DFT results

Formula; Space group; lab value; Method; Remark; Top optical phonon [cm⁻¹]
CHKN2; P212121; -; r2SCAN+rVV10; without LO-TO splitting; 3310
Mg3FeO4; P21/m; -; r2SCAN+U; without LO-TO splitting; 670
Ba2Sn3O8; C2/m; -; r²SCAN; without LO-TO splitting; 619
apatite-type Sr5V3O12Br; -; -; r²SCAN; without LO-TO splitting; 911
NiAs-type PtSb; -; -; r²SCAN; without LO-TO splitting; 179
Ba2ScHO3; I4mm; -; r²SCAN; without LO-TO splitting; 895
AgNi(SO4)2; C2/m; -; r2SCAN+U; "has imaginary modes; without LO-TO splitting"; 1210
CsFe2S3; Cmcm; -; r2SCAN+rVV10; without LO-TO splitting; 410
LaMgAuP2; P3m1; -; r²SCAN; without LO-TO splitting; 330
BaCa(CO3)2; P21/m; highest zone-centre phonon 1511 cm⁻¹ (295 K, Raman scattering); r²SCAN; without LO-TO splitting; 1524
TaNiGa; F-43m; -; r²SCAN; without LO-TO splitting; 274
ScPSe4; C2/m; -; r2SCAN+rVV10; without LO-TO splitting; 454
CsRe(H3PO4)(HPO4)2; P-1; -; r²SCAN; without LO-TO splitting; 3329
RuSb; Pnma; -; r²SCAN; without LO-TO splitting; 236
Mg3Mn2O8; Cmce; -; r2SCAN+U; without LO-TO splitting; 868
InGa2N3; Cmc21; -; r²SCAN; without LO-TO splitting; 669
Ba8Al10O5(BO3)12; P-1; -; r²SCAN; without LO-TO splitting; 1406
LaC6N9; Cmcm; -; r²SCAN; without LO-TO splitting; 2317
haydeeite (Cu3Mg(OH)6Cl2); -; -; r2SCAN+rVV10; without LO-TO splitting; 3571
Gd2Be2GeO7; P-421m; -; r²SCAN; without LO-TO splitting; 966
Ba4NdMn3O12; R-3m; -; r2SCAN+U; without LO-TO splitting; 771
CuVO3; Im-3; -; r²SCAN; "has imaginary modes; without LO-TO splitting"; 599
DyPtBi; F-43m; -; r²SCAN; without LO-TO splitting; 131
KMnF4; P21/c; -; r2SCAN+U; without LO-TO splitting; 637
SrInAs; Pnma; -; r2SCAN+rVV10; without LO-TO splitting; 211
Ba2CaCo2O6; R-3m; -; r2SCAN+U; "has imaginary modes; without LO-TO splitting"; 764
Ba3Al(BO3)3; R-3; -; r²SCAN; without LO-TO splitting; 1315
SrPtGeO5; C2/c; -; r²SCAN; "has imaginary modes; without LO-TO splitting"; 786
Cr2GeS4; Fd-3m; -; r²SCAN; "has imaginary modes; without LO-TO splitting"; 306
Na2RuO3; C2/c; -; r²SCAN; without LO-TO splitting; 584
ZrS2; P63mc; ZrS2 (P-3m1): highest zone-centre phonon 335 cm⁻¹ (Raman at room temperature); r2SCAN+rVV10; without LO-TO splitting; 352
V3WSe8; Cm; -; r2SCAN+U+rVV10; without LO-TO splitting; 352